Calculated properties

PBE+D3(BJ) predicts that a nanosheet of trigonal Sn4TeS3Se4 [P3m1] (2-layer slab) has a cleavage energy of 0.38 J/m². TPSS predicts that a neutral Sr vacancy (V_Sr) in cubic SrTiO3 (calculated in a cell of 40 atoms) has a max. atomic spin moment m_s of 0.000 Bohr magnetons. PBE+D3(BJ) predicts that a nanosheet of trigonal MgAl2H8 [P-3m1] (1 ML) has a formation energy of 0.04 eV per atom. MACE-MPA-0+D3(BJ) (machine-learned potential) predicts that portlandite CaH2O2 has a volume per atom of 10.7 Å3/atom. Experiment gives it a volume of 10.96 Å³/atom (diffraction). r2SCAN meta-GGA predicts that rock-salt LiCl [Fm-3m] has a unit-cell parameter a of 5.091 angstrom, a crystal density of 2.134 g/cm^3, a mean nearest-neighbor separation of 2.546 angstrom and a minimum distance between any two atoms of 2.546 angstrom. Measurements on LiCl (Fm-3m) find a = 5.13 Å (cF8) and a density of 2.07 g/cm³ (cubic, 298 K). HSE06@PBE predicts that a nanosheet of tetragonal Si2CO2 [I-4m2] (3-layer slab) has a VBM depth below vacuum of 7.94 eV. DFT (PBEsol) gives a neutral Ni vacancy in L11 NiCu [R-3m] (32-atom cell) an average displacement of first-nearest-neighbor atoms away from the defect site of -0.019 angstrom and a maximum host-atom displacement Δr_max of 0.037 angstrom. MACE-MPA-0+D3(BJ) (machine-learned potential) gives the (001) surface of rutile GeO2 [P42/mnm] (4.3 Å film) a surface energy σ of 2.30 J/m².